r2SCAN+rVV10 run on (HXe)(BO) (space group R3m) finished: energy of formation = 0.36 eV per atom
r2SCAN run on dysprosium oxysulfide (space group P-3m1) finished: energy of formation = -3.56 eV per atom [measured: formation enthalpy -1762 kJ/mol (powder, average of compiled experimental values)]
r2SCAN run on ScTiBe₁₀ (space group P6/mmm) finished: energy of formation = -0.21 eV per atom
r2SCAN run on ZnTiN2 (space group Pna21) finished: energy of formation = -1.06 eV per atom